Crystal; Symmetry; System; Functional; Remark; Result; experimental value
Al₃PAs₂; I4̄m2, #119; -; r2SCAN; -; "cell length a 3.967 Å; cell length c 16.81 Å"; -
Zr₂Ti₃Nb; P6̄m2, #187; -; LDA; -; density of states within about 0.4 eV of the Fermi energy 1.357 states/eV per atom; -
Si₂CGe; R3m, #160; neutral Ge vacancy defect (VGe), 28-atom simulation cell; PBE; -; density of states within about 0.4 eV of the Fermi energy 0.149 states/eV per atom; -
WMoSe₃Te; P3m1, #156; neutral Li interstitial defect (Liᵢ), 24-atom simulation cell; PBEsol; -; "calculated width of the largest electronic gap close to EF 0.548 eV; calculated energy of the lowest unoccupied state relative to the highest occupied state 0.000 eV"; -
galena (PbS); Fm-3m; -; PBE; -; average volume per atom 27.0 Å³ per atom; volume = 25.86 Å³/atom (120 K, diffraction)
HfTa₂TiO₈; Cmm2, #35; -; PBE; -; average volume per atom 12.0 Å³ per atom; -
Al₃NP₂; P3m1, #156; -; PBEsol; -; average volume per atom 16.8 Å³ per atom; -
θ-Al2O3; C2/m; (001) surface, 21.9 Å film; PBE+D3; doubtful: it includes the strain energy of another functional's geometry; surface energy 1.74 J m⁻²; Al2O3 (phase not stated): mean surface energy = 0.905 J/m² (polycrystal)
Mn3Ir; P63/mmc; (0001) surface, 8.0 Å film; LDA; doubtful; density of states within about 0.2 eV of the Fermi energy 1.214 states/eV per atom; -
TaWMo₂S₈; Cm, #8; -; r2SCAN+D3(BJ); -; "cell length a 12.24 Å; cell parameter along the b axis 3.222 Å; cell length c 11.15 Å; calculated density 6.215 g/cc; nearest-neighbor distance averaged over all atoms 2.405 Å; cell angle beta (conventional cell) 98.80 deg"; -
TiMoN₂; P3̄m1, #164; -; PBE; -; "cell length a 2.862 Å; cell length c 5.568 Å; calculated density 7.222 g/cc; nearest-neighbor distance averaged over all atoms 2.146 Å; mean interatomic distance between titanium and its 6 nearest neighbouring atoms 2.132 Å"; -
VWSi₄; Cmmm, #65; -; LDA; doubtful: it includes the strain energy of another functional's geometry; formation energy -0.46 eV per atom; -
TaNbO₅; Pmn2₁, #31; (100) slab, film 9.6 angstroms in thickness; HSE06@PBE; -; calculated bandgap 4.07 eV; -
rutile-type silica; -; neutral F interstitial defect (Fᵢ), 24-atom simulation cell; HSE06@PBE; -; "total magnetization of the cell 1 μB; maximum local spin moment 0.383 μB"; -
quartz-type germanium dioxide; -; -; PBE0@PBE; -; calculated smallest valence-to-conduction band gap at the same k-point 6.212 eV; band gap = 6.6 eV (hexagonal, quartz type)
CaB6; Pm-3m; (110) surface, 8.8 Å film; LDA; doubtful: it includes the strain energy of another functional's geometry; surface energy 3.23 J m⁻²; -